Computed values

crystal; space group; case; lab value; theory; remark; result
SnPt₃S₄Se₄; Cm, no. 8; ultrathin sheet, 2 layers thick; -; HSE06+D3(BJ); -; theoretical smallest direct gap 1.543 eV
FrLiHgSe₂; I4̄m2, no. 119; (100) surface, 4.4 Å thick; -; r2SCAN meta-GGA; -; theoretical smallest direct gap 1.976 eV
Ba₂SnBi₂; Cmc2₁, no. 36; -; -; HSE06 hybrid DFT; -; theoretical smallest direct gap 0.599 eV
2H-YCuO₂; -; (112̄0) surface, 7.0 Å thick; -; HISS; -; theoretical smallest direct gap 3.953 eV
Mo2SSe3; Pmc21; sheet, 1 layer; -; r2SCAN meta-GGA; -; theoretical smallest direct gap 1.713 eV
CdI2-type SiS₂; -; ultrathin sheet, 1L; -; HSE06+D3; -; theoretical smallest direct gap 2.992 eV
α-cristobalite SiO₂; P4₁2₁2, no. 92; (001) surface, 12.3 Å thick; bulk SiO2 (P42/mnm): optical gap = 8.75 eV (single crystal, 290 K, optical absorption threshold); PBEsol+D3(BJ); -; theoretical smallest direct gap 3.848 eV
CdInPSe; -; (11-20) film, about 8 Å thick (on the ordered crystal's own axes); -; HISS; -; theoretical smallest direct gap 2.469 eV
In4GaP5; I-4m2; (100) surface, 6.1 Å film; bulk Ga0.2In0.8P (alloy, F-43m): band gap = 1.54 eV (single crystal, 300 K, direct, absorption); HSEsol; -; theoretical smallest direct gap 1.463 eV
Li2HgSiSe4; I-42m; (100) surface, 5.7 Å film; -; DFT (PBEsol); -; theoretical smallest direct gap 1.372 eV
ordered HgSe₀.₅Te₀.₅; Pmn2₁, no. 31; (010) surface, 9.0 Å thick; -; GW (G₀W₀@PBE); -; theoretical smallest direct gap 1.251 eV
HgBiAs; P3m1; (11-20) surface, 8.2 Å film; -; r2SCAN meta-GGA; -; theoretical smallest direct gap 1.026 eV
CsGaH₄; Pnma, no. 62; (100) surface, 14.8 Å thick; -; HISS+SOC; doubtful: the cells may differ in a second way, such as a distortion that only some of them made, so their differences needn't come from the stated change; theoretical smallest direct gap 6.274 eV
ordered W₀.₂₅Mo₀.₇₅SeTe; Cm, no. 8; ultrathin sheet, 3 layers thick; -; HSEsol; -; theoretical smallest direct gap 0.643 eV
RbCuC₂; P4/mmm, no. 123; -; -; r2SCAN meta-GGA; -; theoretical smallest direct gap 2.085 eV
La₂TaN₃O; Immm, no. 71; (100) surface, 9.9 Å thick; -; r2SCAN meta-GGA; -; theoretical smallest direct gap 1.158 eV
Pb₃Sn₂S₃Se₂; I4mm, no. 107; (110) surface, 11.8 Å thick; -; sX-LDA; -; theoretical smallest direct gap 1.411 eV
TlCdAsBr₆; P312, no. 149; (112̄0) surface, 10.4 Å thick; -; r2SCAN meta-GGA; -; theoretical smallest direct gap 3.368 eV
Ga2TeSe; P63mc; -; GaTe0.5Se0.5 (alloy, monoclinic, C2/m): band gap = 1.8 eV (nanostructure, photoluminescence); GW (G₀W₀@r2SCAN); -; theoretical smallest direct gap 1.575 eV
CaLa₂ZrO₆; P2₁/c, no. 14; (010) surface, 9.0 Å thick; -; SG4; -; theoretical smallest direct gap 3.463 eV
Na₂PdCl₆; R3̄, no. 148; ultrathin sheet, 4 layers thick; -; DFT-LDA; -; theoretical smallest direct gap 1.661 eV
Pb4SnSe2Te3; Imm2; (010) surface, 9.5 Å film; -; DFT (PBEsol); -; theoretical smallest direct gap 0.591 eV
RbKAg2Te2; P-3m1; (11-20) surface, 11.8 Å film; -; r2SCAN+D4; -; theoretical smallest direct gap 1.617 eV
Al2PAs; Pca21; (100) surface, 3.4 Å film; -; DFT-LDA; -; theoretical smallest direct gap 2.112 eV
LiSnAs; R-3m; (10-11) surface, 14.4 Å film; -; HSE06 hybrid DFT; -; theoretical smallest direct gap 0.967 eV
Ga2TeS; P-3m1; sheet, 4 layers; -; HSE06+D3; -; "theoretical smallest direct gap 1.543 eV; hole mass (harmonic mean over directions) 0.188 m_e"
RbY₂TlS₄; P6̄m2, no. 187; (112̄0) surface, 6.0 Å thick; -; HISS; -; theoretical smallest direct gap 3.147 eV
BaCrO₄; Pnma, no. 62; (100) surface, 9.0 Å thick; bulk BaCrO4 (Pnma): band gap = 2.6 eV; r2SCAN meta-GGA; -; theoretical smallest direct gap 2.813 eV
Sn4GeTe5; I4; (100) surface, 14.7 Å film; -; HSEsol; doubtful: the k-mesh, or the interpolation on it, may be too coarse; theoretical smallest direct gap 0.854 eV
RbLiPbCl6; P312; (11-20) surface, 9.9 Å film; -; r2SCAN meta-GGA; -; theoretical smallest direct gap 0.944 eV
ordered K₀.₅Na₀.₅CuTe; P3̄m1, no. 164; (112̄0) surface, 4.4 Å thick; -; r2SCAN meta-GGA; -; theoretical smallest direct gap 2.415 eV
In2GaNSb2; P3m1; (11-20) surface, 4.1 Å film; -; sX-LDA; -; theoretical smallest direct gap 1.750 eV